| crystal | symmetry | method | mean atomic volume [Å³/atom] | observed |
|---|---|---|---|---|
| orthorhombic lanthanum titanium trioxide | Pnma, #62 | r2SCAN | 12.4 | volume = 12.52 Å³/atom (diffraction) |